We ran PBE on ordered Ba0.5Sr0.5Al4 (Cmmm) (uniaxial strain ∥ [100]: -1.6%) (remark: without LO-TO splitting) and found that its highest-frequency Γ mode without LO–TO splitting is 351 1/cm.
We ran LCBOP (force field) on C (Fd-3m) (+3.6% biaxial strain in the (001) plane, other dimensions held) (remark: without LO-TO splitting) and found that its highest-frequency Γ mode without LO–TO splitting is 1130 1/cm. In the lab, unstrained C (diamond, Fd-3m) shows a highest zone-centre phonon of 1332.3 cm⁻¹ (Raman).
When ordered InP0.25As0.25Sb0.5 (P1) is calculated with PET-OMat-S (machine-learned potential) (remark: without LO-TO splitting), the highest-frequency Γ mode without LO–TO splitting is 279 1/cm.
We ran PBEsol on wurtzite zinc monoselenide (+0.75% isotropic strain within the (0001) plane) (remark: without LO-TO splitting) and found that its highest-frequency Γ mode without LO–TO splitting is 213 1/cm. In the lab, unstrained ZnSe (zincblende, F-43m) shows a highest zone-centre phonon of 207 cm⁻¹ (Raman scattering).